How well do first-principles methods describe Rb4Ge(P2S6)2 (C2/c)?

Volume: calculated: PBE0 30.09 Å³/atom; BLYP 34.49 Å³/atom; vdW-DF-cx 26.92 Å³/atom; DFT (PBEsol) 27.35 Å³/atom; LAK 27.92 Å³/atom; r2SCANh 28.44 Å³/atom; DFT-LDA 24.7 Å³/atom; HSE06 hybrid DFT 30.13 Å³/atom; DFT (PBE) 30.72 Å³/atom; r2SCAN meta-GGA 28.5 Å³/atom; PBE+D3 26.77 Å³/atom; r2SCAN+rVV10 26.82 Å³/atom; r2SCAN0 28.41 Å³/atom; r2SCAN+D3 26.9 Å³/atom | lab: 27.35 Å³/atom (293 K, diffraction)